With a calculation of effective masses (r²SCAN on HSE06+D3's structure, without spin-orbit coupling), we obtain for molybdenum(IV) sulfide (MoS2) [P63/mmc] a smallest principal effective mass of holes of 0.58 m_e, an effective hole mass m_h* along the direction of largest mass of 0.93 m_e, a VB1–VB2 splitting at the VBM of 1.22 eV, a smallest vertical gap to the next band up among states near the conduction band edge of 0.70 eV and a minimum splitting between the top two valence bands near the VBM of 0.60 eV. When it is measured, the hole mass is 0.8 m_e (2H, in the basal plane, 20 K, ARPES). Calculations on Li2SiP2 [I-42d] with r²SCAN+rVV10 yield a calculated lowest direct bandgap of 1.99 eV.